| Formula | Space group | System | experimental value | Theory | Remark | Result |
|---|---|---|---|---|---|---|
| GaP3 | R-3m | - | - | optB88-vdW | - | calculated band gap 0.0 eV |
| NaGaSi | P63/mmc | - | - | B3PW91 | - | calculated smallest direct gap 1.369 eV |
| CaBi2O6 | P-31m | - | - | RS-DDH | - | calculated smallest direct gap 3.168 eV |
| rock-salt MgSe | Fm-3m | -1.2% uniaxial strain along [001] | unstrained MgSe (zincblende, F-43m): band gap 4.0 eV | DD-r²SCANH | - | calculated band gap 3.2 eV |
| CuNbGe | I4/mmm | - | - | HSE06 | - | energy of formation -0.4 eV/atom |
| ZrSn2Te6 | R-3 | - | - | LDA | without LO-TO splitting | top optical phonon 197 cm-1 |
| RbAsCl3F | P1 | - | - | PBEsol | - | density 2.633 g/cm³; mean distance to the nearest neighbour 2.320 Å |
| orthorhombic nickel germanide | - | ε_[001] = -1%, uniaxial | - | PBEsol | - | calculated band gap 0.0 eV |
| GaAl3N2P2 | P3m1 | - | - | PBEsol | - | volume 15 Å³/atom |
| ordered Na0.5K0.5Cl | R-3m | - | - | vdW-DF3-opt2 | - | volume 26 Å³/atom |
| SrCu2Sn2 | C2/m | - | - | PBEsol | - | density of states within about 0.2 eV of the Fermi level 0.399 states/eV per atom |
| Sn2TeSe4S2 | C2 | - | - | mBEEF | - | calculated smallest direct gap 1.511 eV |
| ordered Mg0.75Hg0.25Se | R-3m | - | - | r²SCAN | doubtful | mean electronic relative permittivity 7.776; long-wavelength refractive index (mean over directions) 2.789 |
| zinc-blende AlAs | F-43m | at 6 GPa | AlAs (F-43m) at ambient pressure: volume 22.67 Å³/atom (diffraction) | GFN1-xTB (tight binding) | - | volume 20 Å³/atom |
| pyrite-type silica | - | - | SiO2 (phase not stated): electronic permittivity 2.3 (from n squared); SiO2 (quartz (amethyst), P3121): size of the birefringence 0.009 (single crystal); SiO2 (quartz, P3121): refractive index 1.544 (at 589 nm, birefringent) | AM05 | - | lowest optical phonon at the zone centre (negative if imaginary) 320.6 cm⁻¹; mean electronic relative permittivity 4.024; long-wavelength refractive index (mean over directions) 2.006; birefringence (extraordinary less ordinary index) 0.000 |
| Sr3SSe2 | P-3m1 | - | - | WC | - | calculated smallest direct gap 2.687 eV |
| ordered LiTa0.5Nb0.5O3 | R3 | - | - | LDA | - | volume 10 Å³/atom |
| Si7C | P-4m2 | under biaxial strain of -2.4% in the (110) plane | - | LDA | - | calculated band gap 0.0 eV |
| Lu2YBiO6 | R3 | - | - | PBEsol | - | energy of formation -3.0 eV/atom |
| Li2ZnSnSTe3 | Cm | - | - | HISS | - | volume 28 Å³/atom |
| VPdSi2 | P4/mmm | - | - | r²SCAN | - | resistivity times mean free path, ρλ (in the basal plane) 7.542 10⁻¹⁶ Ω m²; resistivity times mean free path, ρλ (along c) 10.32 10⁻¹⁶ Ω m² |
| silver arsenate (Ag3AsO4) | P-43n | - | volume 14.31 Å³/atom (diffraction) | LDA | - | volume 14 Å³/atom |
| paraelectric barium aluminate | - | ε_[1-100] = +1.5%, uniaxial | - | rigid-ion Morse (force field) | - | lowest optical phonon at the zone centre (negative if imaginary) 53.22 cm⁻¹ |
| ordered Mg1.5Zn0.5OS | C2 | - | - | LDA | - | volume 16 Å³/atom |